Q: What does PET-OMat-S (machine-learned potential) give for CdMgHg2STe3 (#39)?
A: The bulk modulus is 36 GPa.

Q: What does PBEsol give for InAlN2 (I-42d)?
A: The energy relative to the P-6m2 structure is -337.0 meV/atom.

Task: estimate the PBE result for cubic perovskite barium zirconate (+2% biaxial strain in the (110) plane, other dimensions held).
Answer: calculated band gap 2.98 eV
Experiment gives unstrained BaZrO3 (cubic perovskite, Pm-3m) a band gap of 5.3 eV.

Task: estimate the RPBE result for CdZnSSe (#160).
Answer: bulk modulus 51 GPa

Q: What does PBEsol give for Ni3Fe (R-3m) (+1% uniaxial strain along [11-20])?
A: The lattice constant c is 24.15 Å, the density is 9.094 g/cm³, the mean distance to the nearest neighbour is 2.456 Å, the shortest distance from Fe to its first shell of neighbours is 2.456 Å, the longest distance from Fe to its first shell of neighbours is 2.482 Å and the mean transverse strain is -0.294 %.

Task: estimate the AM05 result for Ir2Si (#194) (at 20 GPa).
Answer: density of states within about 0.2 eV of the Fermi level 0.442 states/eV per atom

Q: What does MS2 give for Ta2PSbS2 (#8) (+1.5% shear strain between [010] and [100])?
A: The density of states within about 0.2 eV of the Fermi level is 0.328 states/eV per atom.

Q: What does PBE give for Li2TaNbO6 (Cm)?
A: The hole mass (harmonic mean over directions) is 1.701 m_e.

Task: estimate the optB88-vdW result for CdSiN2 (#156) (remark: without LO-TO splitting).
Answer: top optical phonon 1041 cm⁻¹

Task: estimate the r²SCAN+D3(BJ) result for Ta2MoReS8 (#8) (+1.2% biaxial strain in the (100) plane).
Answer: energy relative to the unstrained cell 4.182 meV/atom and mean in-plane stress, positive in tension 3.194 GPa

Q: What does revPBE+D3(BJ) give for ordered Mg0.5Zn0.5O (#166) (+2% biaxial strain in the (0001) plane) (remark: doubtful)?
A: The mean in-plane stress, positive in tension is 6.425 GPa.

Q: What does PBEsol give for Cd2SbTaAs4 (#25) (on the lattice of Zn2SbTaAs4)?
A: The calculated band gap is 0.00 eV.

Q: What does PBE+SOC give for rock salt scandium nitride?
A: The bulk modulus is 200 GPa.
Experiment gives it a bulk modulus of 221 GPa (powder, synchrotron XRD in a diamond anvil cell to 53.9 GPa).

Task: estimate the MS2 result for Mn2Al2PbSn (#99) (on the lattice of Mn2Al2PbGe).
Answer: density of states within about 0.2 eV of the Fermi level 0.310 states/eV per atom, spin polarisation near the Fermi level -56.63 % and largest spin moment on one atom 1.795 μB

Task: estimate the PBE+D3(BJ) result for HfSeTe (P2/m) (-2.4% uniaxial strain along [100]).
Answer: longest distance from Te to its first shell of neighbours 2.863 Å and mean transverse strain 0.220 %

Task: estimate the PBEsol result for ZrHf3Si4 (Pm).
Answer: density of states within about 0.2 eV of the Fermi level 0.233 states/eV per atom

Task: estimate the PET-OMAD-S (machine-learned potential) result for HfTi2TaSi4 (#47).
Answer: shear modulus (Hill average) 34.33 GPa, Young's modulus (Hill average) 95.28 GPa, Poisson's ratio (Hill average) 0.388, longitudinal speed of sound in a polycrystal 4.929 km/s, transverse speed of sound in a polycrystal 2.111 km/s and elastic Debye temperature 286.1 K

Task: estimate the PBE result for delafossite YCuO2 (#166).
Answer: lowest optical phonon at the zone centre (negative if imaginary) 120.9 cm⁻¹

Q: What does PET-OMAD-S (machine-learned potential) give for Ba4Ta2O9 (P63/m) (-1.2% biaxial strain in the (0001) plane)?
A: The lowest optical phonon at the zone centre (negative if imaginary) is 32.95 cm⁻¹.

Q: What does r²SCAN give for BaSr2Ti3O9 (#164) (+1.5% biaxial strain in the (0001) plane) (remark: doubtful: the result may have an error that comes from the set-up or the analysis)?
A: The mean electron mass is 0.63 electron masses.

Q: What does PBE give for CrVO3 (R32) (-1% biaxial strain in the (0001) plane)?
A: The net moment is 0.00 μB per atom.

Q: What does r²SCAN give for WNb3C2N2 (#6)?
A: The mean distance from the W site to its 6 nearest neighbours is 2.197 Å.

Q: What does PBEsol give for cubic strontium hafnate?
A: The shear modulus (Hill average) is 103.4 GPa, the Young's modulus (Hill average) is 258.7 GPa, the elastic constant C11 is 368.6 GPa, the elastic constant C12 is 74.72 GPa and the elastic constant C44 is 81.52 GPa.
In experiments on SrHfO3 (Pnma), the Young's modulus is 219.8 GPa (polycrystal). In experiments on SrHfO3 (orthorhombic perovskite, Pnma), the shear modulus is 87.9 GPa (ceramic, 298 K, 91% dense, ultrasonic pulse-echo).

Task: estimate the PBE+D4 result for Mg3CdZn4O8 (#6) (remark: doubtful: it includes the strain energy of another functional's geometry).
Answer: energy of formation -1.82 eV per atom